Simulation summary

According to r2SCAN+SOC, the (110) surface of HfZrMoIr (F-43m) (9.2 Å film) has a work function of 4.31 eV. At the DFT-r2SCAN level, the (001) face of cubic RhBiSe (P2₁3) (t_film = 9.4 Å) shows a surface energy of 0.82 J/m2. According to DFT-HSE06, the (010) face of orthorhombic AgSbSe (Pnma) (t_film = 10.7 Å) (remark: doubtful: it includes the strain energy of another functional's geometry) has a surface energy of 0.40 J/m2. At the DFT-PBEsol level, the (111) face of L12 TiAl₃ (Pm3̄m) (t_film = 11.4 Å) shows a work function of 4.48 eV. According to DFT-HSE06, trigonal Mn₂AlO₆ (P3̄1m) (remark: doubtful: the run may have ended in a false, metastable or unconverged electronic or spin state) has a density of states within about 0.2 eV of the Fermi level of 0.296 states/eV per atom. According to DFT-PBEsol, a slab model of the (101̄0) surface of YZn₂Ga (around 7 Å in thickness, indices relative to the ordered structure's axes) has a computed band gap of 0.00 eV. According to HSE12s+SOC, the (010) face of monoclinic LaCoC (P2₁/c) (t_film = 9.4 Å) has a computed band gap of 0.00 eV. At the r2SCAN+rVV10 level, a neutral Zn vacancy (4-fold site) in tetragonal Sr₂Pd₄Zn₃Al (P4̄m2) (30-atom simulation cell) shows a density of states within about 0.4 eV of the Fermi level of 0.344 states/eV per atom. When bulk BaCrO4 (Pnma) is measured, the band gap is 2.6 eV. According to LDA+U, the (001) surface of BaCrO4 (Cmcm) (11.9 Å film) has a computed band gap of 2.70 eV. According to GFN1-xTB (tight binding), neutral Li at an interstitial site in orthorhombic GeSi₁₁ (C222) (24-atom simulation cell) has a computed widest gap near the Fermi level of 0.353 eV and a computed gap between filled and empty levels of 0.000 eV. At the DFT-r2SCAN level, a neutral Ru-on-Cu antisite in hexagonal RuNi₂Cu (P6̄m2) (36-atom simulation cell) (remark: doubtful) shows a net spin moment of the cell of 6.48 μB. In the lab, HPbOI (Pnma) shows a = 7.824, b = 4.211, c = 10.472 Å (diffraction, on the paper's own axes) and a density of 6.827 g/cm³ (iodolaurionite, single crystal, 288 K, specific gravity). At the DFT-HSE06 level, orthorhombic HPbOI (Pnma) shows a lattice constant a of 7.922 Å, a lattice constant b of 4.239 Å, a lattice constant c of 10.66 Å, a density of 6.517 g/cm³, a mean distance to the nearest neighbour of 1.836 Å and a shortest distance between two atoms of 0.965 Å.